Simulation summary

formula & symmetry & system & functional & result & observed \\
\hline
K2MgH4 & I4/mmm, tetragonal & under biaxial strain of +3.6% in the (001) plane & r2SCAN meta-GGA & energy relative to the unstrained structure 6.684 meV atom⁻¹; mean in-plane stress σ_∥ (positive = tensile) 1.776 GPa & - \\
Pd14Ni6Bi7 & R-3 & - & DFT (PBE) & total magnetic moment per atom 0.00 Bohr magnetons per atom & - \\
ErCo3B2 & P6/mmm, hexagonal & - & DFT (PBEsol) & lattice parameter a 4.948 Å; length of lattice vector c 2.943 Å; density 9.730 g/cc; nearest-neighbor distance averaged over all atoms 2.185 Å & a = 5.006 Å (298 K) \\
B4NPAs2 & R3m & - & MACE-MPA-0 (machine-learned potential) & E_f 0.01 eV per atom & - \\
KInP2S7 & C2, monoclinic & - & PET-OMat-S (machine-learned potential) & cell volume per atom 27.6 A^3/atom & volume = 24.74 Å³/atom (diffraction) \\
Cs3BrI2 & P4/mmm & +0.5% biaxial strain in the (001) plane & DFT (PBEsol) & ε_zz (z normal to the (001) plane) -0.256 % & - \\
Ga3AlAs3Sb & P3m1, trigonal & under biaxial strain of +2.4% in the (10-10) plane & GFN1-xTB (tight binding) & energy relative to the unstrained structure 9.186 meV atom⁻¹; mean in-plane stress σ_∥ (positive = tensile) 2.477 GPa & - \\
Ti2GeO6 & C222, orthorhombic & +2.4% [100] uniaxial strain & DFT (PBEsol) & cell volume per atom 18.9 A^3/atom & - \\